First-principles data

DFT-LDA gives BaSrZrTiO6 [#25] a volume per atom of 13 Å³ per atom.
PBE+U predicts that MnCo2B2O6 [#58] has a volume per atom of 10 Å³ per atom.
DFT (PBEsol) gives GeBi2Te4 [#119] a volume per atom of 32 Å³ per atom. In the lab, GeBi2Te4 (R-3m) shows a volume of 29.61 Å³/atom (diffraction).
GFN1-xTB (tight binding) predicts that ordered Ge0.5Si2.5N4 [#82] (uniaxially strained by -3% along [110]) has a volume per atom of 11 Å³ per atom.